Q: What does DFT (PBEsol) give for In2GaSb3 in Imm2 (on the lattice of In2AlSb3)?
A: The shear modulus (VRH average) is 23.36 GPa, the aggregate Young's modulus Y (VRH) is 59.60 GPa, the Voigt-Reuss-Hill Poisson ratio ν_VRH is 0.276, the polycrystalline longitudinal elastic wave velocity vl is 3.658 km/s, the transverse elastic wave velocity in the polycrystal is 2.036 km/s and the θD^el is 211.2 K.

Task: estimate the DFT (PBE) result for Ga3PAsSb in P3m1 (on the lattice of Al3PAsSb).
Answer: average nearest-neighbor distance ⟨dNN⟩ 2.471 angstrom and average of the 4 shortest interatomic distances from the Ga site 2.524 angstrom

Task: estimate the DFT (PBE) result for TaNbO5 in Pm.
Answer: calculated lowest direct bandgap 2.438 eV

Q: What does DFT (PBE) give for MgZnO2 in P3m1 (-0.8% uniaxial strain along [11-20])?
A: The energy difference ΔE with respect to the unstrained lattice is 0.330 meV atom⁻¹ and the axial stress under uniaxial loading (tensile positive) is -0.978 GPa.

Q: What does PET-OMat-S (machine-learned potential) give for ScNbGe4 in I422?
A: The bulk modulus K is 79 GPa.

Task: estimate the DFT (PBE) result for lithium cobaltate in P4/mmm.
Answer: ΔEf -1.26 eV/atom
In the lab, LiCoO2 (R-3m) shows a formation enthalpy of -678.1 kJ/mol, or -1.757 eV/atom (powder, 298 K, high-temperature oxide melt drop solution calorimetry).

Q: What does HSE06@PBE give for NaCO2 in P21/c (+1% uniaxial strain along [010], other dimensions held)?
A: The calculated energy gap is 5.20 eV.

Q: What does HSE06 hybrid DFT give for a nanosheet of indium monoiodide (+1% uniaxial strain in its plane, at right angles to a shortest lattice vector)?
A: The ionization energy is 5.27 eV.

Task: estimate the PET-OMAD-S (machine-learned potential) result for PbSn in Pm-3m.
Answer: ΔEf 0.03 eV/atom

Q: What does GFN1-xTB (tight binding) give for karrooite (MgTi2O5) in Cmcm (remark: doubtful)?
A: The me* is 2.26 m_e.

Task: estimate the optB88-vdW result for ordered W0.5Mo0.5S2 in P-6m2.
Answer: V/N 18.5 Å^3/atom

Q: What does MACE-MPA-0 (machine-learned potential) give for CaNi2Se4 in Fd-3m?
A: The min. optical phonon freq. at Γ (imag. as negative) is 40.34 cm-1.